First-principles data

At the vdW-DF-cx level, PtAsF [P3m1, #156] (at 2 GPa) shows a volume of 16.1 Å³/atom.
According to r²SCAN+rVV10, alpha-PbO2-type GeO$_2$ has a volume of 9.2 Å³/atom. When GeO2 (P42/mnm) is measured, the volume is 9.21 Å³/atom (diffraction).
At the GGA-PBEsol level, K3Cl2Br [I4/mmm] (+2% uniaxial strain along [110]) shows a volume of 32.6 Å³/atom.
According to r2SCAN meta-GGA, CoCu [P6$_3$/mmc, #194] has a volume of 11.3 Å³/atom.